First-principles data

Within r2SCAN, BiCuOSe (P4/nmm) is found to have a K0 of 86 GPa. As measured, it has a bulk modulus of 83 GPa (powder, synchrotron XRD in diamond anvil cell). Within PBEsol, Zr5Sb3S (P63/mcm) is found to have a K0 of 128 GPa. cubic ZrP was studied in r2SCAN, where its K0 equals 142 GPa. Within r2SCAN, the zirconium nickel germanide ZrNi2Ge3 (I4/mmm) is found to have a K0 of 145 GPa. Y16Mo15SbO48 (P-1) was studied in r2SCAN+U, where its K0 equals 182 GPa. Within r2SCAN+rVV10, NOF (P212121) is found to have a K0 of 11 GPa. Within r2SCAN, intermetallic NbMo5 (Cmmm) is found to have a K0 of 256 GPa. the hafnium iron germanide HfFe6Ge6 (P6/mmm) was studied in r2SCAN, where its K0 equals 144 GPa. face-centered cubic Rh was studied in r2SCAN, where its K0 equals 284 GPa. As measured, it has a bulk modulus of 270.4 GPa (measurement temperature between 1 and 300 K). YCu4Si3 (P4/mmm) was studied in r2SCAN, where its K0 equals 127 GPa. Within r2SCAN, the sodium strontium iron arsenide NaSrFe4As4 (Cmmm) is found to have a K0 of 52 GPa. CuInSiS4 (I-4) was studied in r2SCAN, where its K0 equals 47 GPa. Within r2SCAN, intermetallic HfTi (Cmcm) is found to have a K0 of 109 GPa. Within r2SCAN+rVV10, the lanthanum nickel antimonide La2NiSb (Pnma) is found to have a K0 of 58 GPa. the lanthanum rhodium silicide LaRh3Si2 (Imma) was studied in r2SCAN, where its K0 equals 176 GPa. the cadmium manganese telluride Cd3MnTe4 (Pmm2) was studied in r2SCAN+rVV10, where its K0 equals 43 GPa. Within r2SCAN, the gallium tin technetium oxide Ga16Sn7TcO32 (Cm) is found to have a K0 of 61 GPa. Within r2SCAN+rVV10, the strontium silver bismuth antimonide SrAg2BiSb (P4/nmm) is found to have a K0 of 58 GPa. Within r2SCAN, LiB6C (Amm2) is found to have a K0 of 203 GPa. Within r2SCAN, the potassium dysprosium copper selenide K2Dy4Cu4Se9 (C2/m) is found to have a K0 of 51 GPa. Within r2SCAN, the barium platinum oxide Ba4PtO6 (R-3c) is found to have a K0 of 86 GPa. the europium zinc phosphide Eu2Zn2P3 (C2/m) was studied in r2SCAN+rVV10, where its K0 equals 70 GPa. Within r2SCAN, the gadolinium zirconium phosphide GdZrP (I4/mmm) is found to have a K0 of 97 GPa. Within r2SCAN, pyroxene CaCoGe2O6 is found to have a K0 of 110 GPa.